Calculated properties

In₆As₅Sb in P3m1, trigonal, -4.5% (11-20) biaxial strain by LDA -> average volume per atom 27.2 Å3/atom
InTaO4 in Cmc21 by SevenNet-l3i5 (machine-learned potential) -> average volume per atom 13.7 Å3/atom; vs observed: InTaO4 (P2/c): volume = 11.98 Å³/atom (diffraction)
WAl in Cmme, orthorhombic by optB86b-vdW -> average volume per atom 15.7 Å3/atom
ZrMoN₂ in R-3m, rhombohedral, +0.75% (10-10) biaxial strain by GGA-PBE -> average volume per atom 11.2 Å3/atom